As measured, unstrained HfO7V2 (Pa-3) has a volume of 16.77 Å³/atom (diffraction).
Task: estimate the PET-OMat-S (machine-learned potential) result for cubic HfO7V2 [Pa-3] ((111) plane strained biaxially by +1.6%).
Answer: mean atomic volume 18 Å3/atom

Q: What does PBEsol give for Co2PtNi [Cmmm] (-2.25% uniaxial strain along [001])?
A: The mean atomic volume is 12 Å3/atom.